First-principles data

compound, symmetry, system, experimental value, functional, remark, result
Fe3NiB4, Cm, -1% uniaxial strain along [100], -, DFT (PBE), -, length of lattice vector a 5.708 Å; lattice constant b 5.997 Å; unit-cell parameter c 3.967 Å; volumetric mass density 7.058 g/cm3; average nearest-neighbour interatomic distance 1.966 Å; shortest Ni–neighbor distance in the first coordination shell 2.119 Å
Sn2GePb, P-4m2, -, -, vdW-DF2, -, heat of formation 0.09 eV/atom
AlCNi3, Pm-3m, uniaxial [110] strain of +1.5%, -, DFT (PBEsol), -, density of states N(E) averaged over approximately EF ± 0.2 eV 0.412 states/eV per atom; E_strain 1.126 meV atom⁻¹; uniaxial tensile stress (negative in compression) 2.542 GPa
Mg5ZnO6, C2/m, "[001], [010] shear strain component = +1.5%", -, HSE06@PBE, -, calculated direct band gap 5.750 eV
lithium chromium oxide, C2/m, -, LiCrO2 (R-3m): volume 8.76 Å³/atom (diffraction), PET-OMat-S (machine-learned potential), doubtful, cell volume per atom 9.2 A^3/atom
galena (PbS), Fm-3m, -1.5% uniaxial strain along [001], unstrained PbS (Fm-3m): highest zone-centre phonon 65 cm⁻¹ (at 300 K), DFT-LDA, without LO-TO splitting, maximum zone-center phonon frequency (no LO-TO splitting) 113 cm^-1
Pb2FeNbO6, P4/mmm, uniaxial [001] strain of +1.6%, -, DFT-LDA, -, net spin moment 0.35 μB/atom
zirconium(IV) sulfide, Pa-3, -, -, GFN1-xTB (tight binding), -, calculated direct band gap 0.535 eV
SnWO5, Pmc21, "ε = +2% along [001], all other strain components zero", -, DFT (PBEsol), -, me* 1.26 m0
CdHgSSe, R3m, -3% equibiaxial strain in (0001), -, DFT (PBEsol), -, cell volume per atom 26.0 A^3/atom
GeS, -, "sheet, on the lattice of GeSe", -, DFT (PBEsol), -, average nearest-neighbour interatomic distance 2.364 Å; thickness excluding van der Waals radii 2.389 Å; S-site bond length averaged over the 3 nearest neighbours 2.497 Å
Ga7Sb2As5, R3m, -, -, SevenNet-l3i5 (machine-learned potential), -, cell volume per atom 25.3 A^3/atom
CuPt-ordered GaP0.5As0.5, -, "(0001) biaxial strain, ε∥ = +2%, ε⊥ = 0", "GaP0.5As0.5 (alloy, F-43m): smallest direct gap 2.04 eV (polycrystal, 1e+17 carriers per cm³, 300 K, electroreflectance)", GW (G0W0@PBE), -, calculated direct band gap 1.467 eV
RbTiOSe, Pmm2, -, -, SevenNet-0 (machine-learned potential), doubtful: it relaxed to a cell whose proportions differ from the given one's by over 8%; without LO-TO splitting, maximum zone-center phonon frequency (no LO-TO splitting) 434 cm^-1
Ag3In, P-6m2, -, -, DFT (PBE), -, calculated energy band gap 0.00 eV
BAlN2, P-4m2, -, -, MACE-MPA-0 (machine-learned potential), -, E − E(Cm) -12.80 meV atom⁻¹
CdPbSeTe, P3m1, -, -, r2SCAN meta-GGA, -, min. optical phonon freq. at Γ (imag. as negative) 19.91 cm^-1
MnFeCoNi, Pmm2, uniaxial [100] strain of +1.6%, -, MEAM (force field), -, cell volume per atom 11.6 A^3/atom
NiVSbO6, Cc, in the NiVBiO6 lattice, -, r2SCAN+rVV10, -, net spin moment 0.22 μB/atom
ordered Sn0.25Ge0.75Se, P-1, -, -, PET-OMat-S (machine-learned potential), doubtful: it includes the strain energy of another functional's geometry, heat of formation -0.27 eV/atom
ordered InAs0.5Sb0.5, P3m1, at a pressure of 1.5 GPa, -, DFT (PBEsol), -, cell volume per atom 30.2 A^3/atom
CoPd, R-3m, +0.75% equibiaxial strain in (10-10), "unstrained CoPd (Fm-3m): saturation moment per atom 1.16 μB (extrapolated to 0 K and infinite field, magnetic induction)", WC, -, net spin moment 1.09 μB/atom
GeSiS2Se2, P1, "P1 ordered phase, 58% dissimilar pairs", -, r2SCAN meta-GGA, -, heat of formation -0.49 eV/atom
SnSi5C6, P3m1, -, -, DFT-LDA, -, heat of formation 0.00 eV/atom
Sc2Se3, Pnma, -, -, PET-OMat-S (machine-learned potential), -, cell volume per atom 21.4 A^3/atom
BiInO2Te, I4mm, -, -, r2SCAN meta-GGA, -, density of states N(E) averaged over approximately EF ± 0.2 eV 0.169 states/eV per atom
Sb2RhCoO6, P4mm, -, -, DFT (PBE), doubtful: it includes the strain energy of another functional's geometry, heat of formation -0.70 eV/atom
Pb2TiSnO6, Pmm2, -, -, DFT (PBEsol), -, distance from tin to the furthest atom in its first coordination sphere 2.145 Å
WMoTeSe3, P1, uniaxial [001] strain of -1%, -, rVV10, doubtful: it relaxed to a cell whose proportions differ from the given one's by over 8%, mh* (harmonic average over directions) 1.116 m0; E_strain 1.023 meV atom⁻¹; uniaxial tensile stress (negative in compression) -1.458 GPa
ZrSnS4, Pc, -, -, DFT (PBEsol), -, length of lattice vector a 6.043 Å; lattice constant b 6.475 Å; unit-cell parameter c 6.326 Å; volumetric mass density 4.580 g/cm3; average nearest-neighbour interatomic distance 2.545 Å; β (conventional cell) 97.81 °
In2GaAlSe6, P-6m2, -, -, PBEsol+D3, -, heat of formation -0.51 eV/atom
NiAs-type nickel antimonide, -, -1.5% equibiaxial strain in (0001), unstrained NiSb (P63/mmc): volume 17.28 Å³/atom (diffraction), DFT (PBE), -, cell volume per atom 17.3 A^3/atom